PBE run on TiCo2Hg in Fm-3m finished: VRH Poisson's ratio = 0.375, longitudinal wave velocity of the polycrystalline aggregate = 4.618 km/s, polycrystalline shear wave velocity = 2.065 km/s, Debye temperature derived from elastic moduli = 288.1 K
GLLB-SC run on rhombohedral MgGeTi2O6 in R3 (remark: doubtful) finished: conduction-band effective mass = 2.70 m_e
PBE run on La4Ti3O12 in R-3 finished: formation energy from the elements = -3.30 eV/atom
PBEsol run on LiFe6Ge4 in R-3m, +0.75% biaxial strain in the (0001) plane finished: average volume per atom = 12.5 Å^3/atom [measured: unstrained LiFe6Ge4 (R-3m): volume = 13.13 Å³/atom (diffraction)]
AM05 run on rhombohedral ordered CdSn0.5Si0.5O3 in R3, -3.6% biaxial (10-10) strain at constant perpendicular cell length finished: conduction-band effective mass = 0.24 m_e
PET-OMat-S (machine-learned potential) run on cubic GdPtHgAg in F-43m finished: K_0 = 81 GPa
GFN1-xTB (tight binding) run on rhombohedral CSi7 in R3 finished: average volume per atom = 17.3 Å^3/atom
PBE run on beta-Li3PO4 in Pmn21 finished: theoretical direct band gap = 6.020 eV [measured: Li3PO4 (γ, Pnma): band gap = 8.0 eV (single crystal)]
EAM (force field) run on tetragonal FePd2Ni3 in P4mm (remark: without LO-TO splitting) finished: highest-frequency Γ mode without LO–TO splitting = 282 cm^-1
PBEsol run on orthorhombic Pt3In3Ga2 in Pmm2 finished: theoretical VBM–CBM gap = 0.00 eV
PBEsol run on orthorhombic Sb2WO6 in Aea2 finished: a = 5.314 Å, b-axis length = 16.88 Å, cell length c = 5.420 Å, density = 7.149 g/cc, average nearest-neighbor distance ⟨d_NN⟩ = 1.938 Å, shortest bond length from Sb to its first coordination sphere = 2.045 Å [measured: Sb2WO6 (tungstibite, P21212): density = 6.9 g/cm³ (single crystal)]
r²SCAN run on monoclinic Sc5In2N7 in C2/m, under biaxial strain of -0.75% in the (001) plane finished: E(ε) − E(0) = 2.111 meV atom⁻¹, average in-plane normal stress (+ tensile, − compressive) = -3.503 GPa